Calculated properties

tetragonal LuO₈Rb₅ in I4̄ (start: r²SCAN) was studied in GW (G0W0@r²SCAN), where its theoretical energy gap equals 5.46 eV.
AgGa3Te5 in P1 was studied in HSE06, where its theoretical E_g (direct) equals 1.54 eV, its D_calc equals 5.63 g/cc and its energy above the lowest-energy combination of other phases equals -3 meV per atom.
LiEuGaS3 in C2/m was studied in r²SCAN+U, with Eu²⁺ and U = 5 eV, where its energy gap E_g including the 4f states at the r2SCAN+U level equals 2.53 eV.
Within GW (G0W0@r²SCAN), hexagonal MoS₂Se₂W in P6̄m2 is found to have a theoretical energy gap of 1.26 eV. Measurements on MoS2Se2W (alloy, P63/mmc) find an optical gap of 1.74 eV (nanostructure, UV-Vis absorbance).
Within r²SCAN+rVV10, Na2ZnS2 in I-42d is found to have a V/N of 19.9 A^3/atom.
Within r²SCANh, rutile stannic oxide is found to have a theoretical E_g (direct) of 2.79 eV and a D_calc of 6.98 g/cc. As measured, it has a band gap of 3.7 eV (rutile, 0 K) and a density of 6950 kg/m³, or 6.95 g/cm³ (tetragonal, 293 K).
rhombohedral Br₂La₂Rh in R3̄m was studied in r²SCAN+D3, where its D_calc equals 5.80 g/cc and its electronic density of states at the Fermi level N(E_F) equals 0.61 per eV per atom.
CsAgH2 in I-42d was studied in HSE06, where its theoretical E_g (direct) equals 3.50 eV and its D_calc equals 5.07 g/cc.